{"compound": "AlB2-type zirconium boride", "space_group": "P6/mmm, no. 191", "method": "PBE", "lowest optical phonon at the zone centre (negative if imaginary) [cm⁻¹]": 451.1}
{"compound": "1T'-TaTe2", "space_group": "C2/m", "system": "-1.5% biaxial strain in the (001) plane", "method": "r2SCAN", "density of states within about 0.2 eV of the Fermi level [states/eV per atom]": 0.334}
{"compound": "tricopper phosphide", "space_group": "P-3m1, no. 164", "method": "PBEsol", "formation energy [eV/atom]": -0.03, "expt.": "Cu3P (hexagonal, P63cm): formation enthalpy = -151 kJ/mol (298 K)"}
{"compound": "zinc-blende ZnS", "method": "PET-OMat-S (machine-learned potential)", "volume [Å³/atom]": 20.2, "expt.": "volume = 20.51 Å³/atom (diffraction)"}
{"compound": "nickel", "space_group": "Fm-3m, no. 225", "method": "PBE", "elastic constant C12 [GPa]": 157.0, "elastic constant C44 [GPa]": 128.1, "largest spin moment on one atom [μB]": 0.675, "expt.": "C12 = 147.3 GPa (fcc), C44 = 124.2 GPa (fcc), ordered moment = 0.62 μB (for Ni, neutron scattering)"}
{"compound": "ordered BaHf0.5Zr0.5O3", "space_group": "P4/mmm, no. 123", "method": "MACE-MPA-0 (machine-learned potential)", "remark": "without LO-TO splitting", "highest zone-center phonon [cm-1]": 724}
{"compound": "MgInGaO4", "space_group": "R3m", "method": "PBEsol", "lowest optical phonon at the zone centre (negative if imaginary) [cm⁻¹]": 98.83}
{"compound": "ordered MnCl1.5Br1.5", "system": "ultrathin sheet", "method": "PBEsol+U", "largest spin moment on one atom [μB]": 4.049}